At the SCAN level, Ga$_2$InSb$_3$(1 0 0) in I$\bar{4}$m2, No. 119 (8.9-Å-thick slab) shows an electron affinity of 4.07 eV.
At the LDA level, an ultrathin sheet of MoSeTe in P6$_3$mc, No. 186 (3-layer stack) (remark: doubtful) shows an electron affinity of 5.50 eV.
At the r²SCAN+D3(BJ) level, an ultrathin sheet of PtS$_8$SnZr$_2$ in C2/m, No. 12 (2-layer stack) shows an electron affinity of 5.38 eV.
According to PBE, the (110) surface of LiZnP in F-43m (18.3 Å film) has an electron affinity of 2.92 eV.
According to r²SCAN+rVV10, β-NaFeO2-type LISe(0 1 0) (12.8-Å-thick slab) has an electron affinity of 4.02 eV.
At the PBEsol level, BrKO$_3$(11$\bar{2}$0) in R3m, No. 160 (18.1-Å-thick slab) shows an electron affinity of 2.36 eV.
At the revPBE+D3(BJ) level, an ultrathin sheet of O$_2$PbSn in P4/nmm, No. 129 (layer number N = 1) (remark: doubtful) shows an electron affinity of 1.41 eV.
At the PW91 level, an ultrathin sheet of HgPbTe$_2$ in R3m, No. 160 (2-layer stack) shows an electron affinity of 4.71 eV.
According to r²SCAN, an ultrathin sheet of 2H-gallium monosulfide (2-layer stack) has an electron affinity of 3.84 eV.
At the PBEsol level, the (010) surface of Cd3SSeTe in Imm2 (8.9 Å film) shows an electron affinity of 4.37 eV.
According to r²SCAN, ordered Sn$_{0.5}$Ge$_{0.5}$O$_2$(0 0 1) in P2/c, No. 13 (5.1-Å-thick slab) has an electron affinity of 5.77 eV.
At the vdW-DF level, O$_6$Pb$_2$VY(0 1 0) in Amm2, No. 38 (6.2-Å-thick slab) shows an electron affinity of 2.64 eV.
At the PBE level, an ultrathin sheet of HfNCl (hafnium chloronitride) shows an electron affinity of 4.36 eV.
According to PBE+D3, the (010) surface of GaAlN2 in Cm (4.8 Å film) has an electron affinity of 3.79 eV.
According to LDA, the (001) surface of PbSeO3 in P21/m (19.2 Å film) has an electron affinity of 3.11 eV.
At the r²SCANh level, delafossite copper indium oxide(11$\bar{2}$0) (5.0-Å-thick slab) shows an electron affinity of 3.75 eV.
According to PBE+D3(BJ), an ultrathin sheet of ordered Hf$_{0.5}$Ti$_{0.5}$S$_2$ in P2/m, No. 10 (layer number N = 1) has an electron affinity of 5.64 eV.
According to HSEsol, an ultrathin sheet of Hf$_4$S$_4$Se$_3$Te (remark: doubtful) has an electron affinity of 4.83 eV.
At the PBE+D3 level, an ultrathin sheet of HgSe$_2$Sn in Cm, No. 8 (3-layer stack) shows an electron affinity of 4.72 eV.
According to LDA, ordered GaP$_{0.2}$As$_{0.8}$(11$\bar{2}$0) in R3m, No. 160 (6.0-Å-thick slab) has an electron affinity of 4.96 eV.
According to HSE06@PBE, the (001) surface of alpha-cristobalite SiO2 in P41212 (7.1 Å film) has an electron affinity of 4.07 eV. Experiment gives SiO2 (phase not stated) an electron affinity of 0.9 eV.
At the LAK level, rock-salt NaCl(1 1 0) in Fm$\bar{3}$m, No. 225 (15.8-Å-thick slab) shows an electron affinity of 1.48 eV. Measurements on NaCl (Fm-3m) find an electron affinity of 0.8 eV (published photoelectric threshold minus luminescence-excitation gap).
According to PBE, Cd$_6$S$_3$Se$_2$Te(10$\bar{1}$0) in P31m, No. 157 (19.5-Å-thick slab) has an electron affinity of 4.58 eV.
According to PBE, ordered Ge$_{0.5}$Si$_{0.5}$O$_2$(1 0 0) in P2$_1$, No. 4 (4.4-Å-thick slab) has an electron affinity of 4.15 eV.